DFT results

| compound | symmetry | case | functional | remark | result | experiment |
|---|---|---|---|---|---|---|
| rhombohedral RbAu3Si | R3m | (11-20) biaxial strain, ε = +0.5% | optB88-vdW | doubtful: the gap is so narrow that the bands may be crossed or inverted | computed bandgap energy 0.05 eV | - |
| β-KrF2 | - | - | HSE | - | computed bandgap energy 4.79 eV | - |
| monoclinic ICl | P21/c | - | DD-PBE0 | - | computed bandgap energy 2.59 eV | - |
| A15 V3Au | - | (110) biaxial strain, ε = +1.6% | HSE | - | volume 14.3 Å3/atom | unstrained V3Au (Pm-3m): volume 15.57 Å³/atom (diffraction) |
| monoclinic TiO2 | C2/m | - | HSE | - | average distance from the Ti site to its 6 nearest neighbors 1.949 angstrom | - |
| monoclinic CaNi3ZnAl | P2/m | -1% uniaxial deformation along [100] | r²SCAN+rVV10 | - | mean density of states in a window of roughly ±0.2 eV centred on EF 0.534 states/eV per atom; strain energy Es 0.686 meV per atom; σ (uniaxial, tension positive) -1.486 GPa | - |
| ScIn2N3 | P-3m1 | -1.5% biaxial strain in the (0001) plane | PET-OMat-S+D3(BJ) (machine-learned potential) | - | strain energy Es 7.080 meV per atom; mean in-plane stress σ∥ (positive = tensile) -6.341 GPa | - |
| monoclinic ZrVC | P21/m | - | GAM | - | E_form -0.04 eV/atom | - |
| rock-salt TiC | - | +0.75% uniaxial deformation along [001] | r²SCAN | - | volume 10.2 Å3/atom | unstrained TiC (Fm-3m): volume 10.13 Å³/atom (diffraction) |
| tetragonal HfZr3Zn2In2 | I4mm | - | LDA | - | mean density of states in a window of roughly ±0.4 eV centred on EF 0.828 states/eV per atom | - |
| InGa2SbAs2 | Imm2 | - | r²SCAN | - | lowest optical-branch frequency at the BZ center (negative for an imaginary mode) 47.60 1/cm; isotropic average of the lattice thermal conductivity tensor at room temperature 14.26 W/(m K); average lattice thermal conductivity of the isotopically pure crystal at room temperature 14.40 W/(m K) | - |
| Hg5S2Se3 | R3m | - | M08-HX | - | computed minimum direct band gap 2.176 eV | - |
| tetragonal FePt2Ni | P4/mmm | - | GGA-PBEsol | - | mean density of states in a window of roughly ±0.2 eV centred on EF 0.890 states/eV per atom; ⟨vF⟩ 3.246 10⁵ m/s; spin polarisation near the Fermi level -54.51 %; maximum site-projected spin moment 3.167 μ_B | - |
| orthorhombic SrHfO3 | Cmcm | (010) biaxial strain, ε = +3% | HSE06+BSE | - | index of refraction at 589 nm (excitons included) 2.111 | - |
| orthorhombic HfNb5 | Cmmm | - | HSE | - | bulk modulus B0 159 GPa | - |
| cubic Sr6HfO8 | Fm-3m | - | r²SCAN | without LO-TO splitting | maximum zone-center phonon frequency (no LO-TO splitting) 582 1/cm | - |